{"formula": "C18H4I4N4S4", "sg": "P-1", "case": "at p = 4 GPa", "xc": "HSE06", "calculated band gap [eV]": 1.88}
{"formula": "F4MnTl2", "sg": "I4/mmm", "case": "lattice parameters set to Cs2MnF4 values", "xc": "r²SCAN", "remark": "doubtful: two programs disagree under PBEsol", "calculated band gap [eV]": 1.54}
{"formula": "WCo", "sg": "Pm-3m", "xc": "LDA", "remark": "not the ground state", "calculated band gap [eV]": 0.00}
{"formula": "C40H24S2", "sg": "P-1", "case": "at 2 GPa", "xc": "r²SCAN-L", "calculated band gap [eV]": 0.65, "measured": "C40H24S2 (P-1): optical gap = 1.81 eV (film, UV-vis absorption onset)"}
{"formula": "As3B4Ga2Sb3", "sg": "P3m1", "xc": "HSE06", "calculated band gap [eV]": 0.93}
{"formula": "C10H14O4Pt", "sg": "P-1", "xc": "DD-RSH-CAM", "calculated band gap [eV]": 5.42}
{"formula": "BPd6Sc2", "sg": "Fm-3m", "xc": "LAK", "calculated band gap [eV]": 0.00}
{"formula": "InO4Os", "sg": "P2_1/c", "xc": "PBEsol", "calculated band gap [eV]": 0.00}
{"formula": "BiCdSbZn2", "sg": "P-3m1", "case": "under biaxial strain of -0.5% in the (0001) plane", "xc": "HSE06", "calculated band gap [eV]": 0.00}
{"formula": "C8H7ClO2Ru", "sg": "P-1", "case": "under biaxial strain of +1% in the (001) plane", "xc": "B1WC", "calculated band gap [eV]": 3.95}
{"formula": "B2Mn5", "sg": "C2/c", "case": "+1% uniaxial deformation along [010]", "xc": "HSE12s", "calculated band gap [eV]": 0.00}
{"formula": "C3HBrTe3", "sg": "P2_1/c", "case": "at p = 4 GPa", "xc": "HSE06+D3(BJ)", "calculated band gap [eV]": 1.04}
{"formula": "Ag2AuPd4", "sg": "Immm", "xc": "HSE06", "calculated band gap [eV]": 0.00}
{"formula": "Ac4GeI4Si", "sg": "P2/m", "case": "under biaxial strain of +2.4% in the (001) plane", "xc": "B1WC", "calculated band gap [eV]": 1.11}
{"formula": "PtSn4-type IrSn4", "case": "-1% uniaxial deformation along [001]", "xc": "r²SCAN", "calculated band gap [eV]": 0.00, "measured": "unstrained IrSn4 (I41/acd): band gap = 0 eV (a metal, no gap)"}
{"formula": "BiCu2InNi2", "sg": "P-6m2", "xc": "rSCAN", "calculated band gap [eV]": 0.00}